DFT results

[PET-OMat-S (machine-learned potential)] half-Heusler NaMgP in F-43m: V/N = 21 A^3/atom
[DFT (PBEsol)] AuGaTe2 in I-42d: stiffness matrix element C44 = 27.69 GPa, Poisson's ratio (Hill) = 0.334, polycrystalline longitudinal elastic wave velocity vl = 3.348 km/s, aggregate shear-wave velocity VS = 1.673 km/s, Debye temperature ΘD from the average sound velocity = 180.8 K
[RPA@r²SCAN] LiMgZrAu in F-43m: formation energy from the elements = -0.4 eV/atom
[revTPSS] CaAlNbIr2 in I-4m2: V/N = 19 A^3/atom
[PET-OMAD-S (machine-learned potential)] Y2HfTi3Ir4 in C222, -1.6% uniaxial deformation along [100]: lowest zone-center optical phonon frequency (negative if imaginary) = 64.29 cm^-1
[DFT (r2SCAN)] Al2Se3 in I41md: average high-frequency dielectric constant = 4.628, zero-frequency electronic refractive index (directional average) = 2.151, optical anisotropy Δn (ne − no) = -0.046
[HSEsol] MgZn2S2Se in P3m1, in the CdZn2S2Se lattice: calculated energy band gap = 2.5 eV
[optB88-vdW] HfTiNS in R3m: DOS within ~0.2 eV of EF = 0.655 states/eV per atom, average electron speed at the Fermi level = 3.822 10⁵ m/s, unscreened plasma energy averaged over polarisation directions = 4.813 eV, ωp (basal plane) = 4.737 eV, ωp ∥ c = 4.960 eV, ⟨ρλ⟩ (orientational average) = 9.574 10⁻¹⁶ Ω m²
[rVV10] orthorhombic Sb2Se3 in Pnma: lowest zone-center optical phonon frequency (negative if imaginary) = 12.15 cm^-1
[DFT-LDA] Pb2Sn2ZnTe5 in P3m1 (remark: doubtful): effective mass of electrons = 0.15 m_0
[r²SCAN+SOC] VPd2 in Immm: V/N = 14 A^3/atom [experimental value: volume 14.18 Å³/atom (diffraction)]
[evGW0@PBEsol] NaScGeO4 in I-4: calculated energy band gap = 6.7 eV